DFT results

According to r²SCAN+rVV10, a (100)-oriented GaBP2 surface [#115] (5.3 Å thick film) has an electron work function of 5.41 eV.
At the DFT-PBE level, a (101)-oriented CuBi2 surface [#140] (8.8 Å thick film) shows an electron work function of 4.10 eV.
At the DFT-PBE level, the (010) surface of FeB-type TiSi [Pnma] (3.6 Å film) shows an electron work function of 4.28 eV.
According to DFT-r2SCAN, a (001)-oriented MoSi2-type Hf2Cu surface [#139] (22.3 Å thick film) has an electron work function of 3.79 eV.
At the DFT-r2SCAN level, a (100)-oriented RuB2 surface [#59] (5.7 Å thick film) shows an electron work function of 5.09 eV.
As measured, NiSi2 (Fm-3m) has a work function of 5.03 eV. At the DFT-PBE level, a (111)-oriented CaF2-type NiSi2 surface (12.6 Å thick film) shows an electron work function of 4.59 eV.
At the DFT-PBEsol level, a (100)-oriented TaVO4 surface [#65] (13.1 Å thick film) shows an electron work function of 4.36 eV.
At the DFT-PBE level, the (100) surface of PdZnAl4 [I422] (6.2 Å film) shows an electron work function of 4.40 eV.
Measurements on CdS (wurtzite, P63mc) find a work function of 4.4 eV (n-type). According to DFT (LDA), a (110)-oriented rock-salt CdS surface [#225] (13.4 Å thick film) has an electron work function of 5.04 eV.
According to DFT-PBE, a (001)-oriented Co2AlBi surface [#4] (10.0 Å thick film) has an electron work function of 4.04 eV.
At the DFT-PBEsol level, the (11-20) surface of RuPt [P-6m2] (8.2 Å film) shows an electron work function of 5.08 eV.
According to DFT-r2SCAN, a (101)-oriented KNi2S2 surface [#139] (7.3 Å thick film) (remark: doubtful) has an electron work function of 4.24 eV.
Experiment gives C (graphene, P63/mmc) a work function of 4.6 eV (monolayer). According to rev-vdW-DF2, a 2D form of graphite (C) [#194] (thickness of 3 layers) has an electron work function of 4.46 eV.
According to DFT (LDA), a (010)-oriented PtPdSi2 surface [#26] (18.2 Å thick film) has an electron work function of 4.89 eV.
According to DFT-r2SCAN, the (100) surface of Ru5Rh2 [C2/m] (13.2 Å film) has an electron work function of 4.70 eV.
According to RPBE, a (100)-oriented PtNiSi2 surface [#31] (7.0 Å thick film) has an electron work function of 4.70 eV.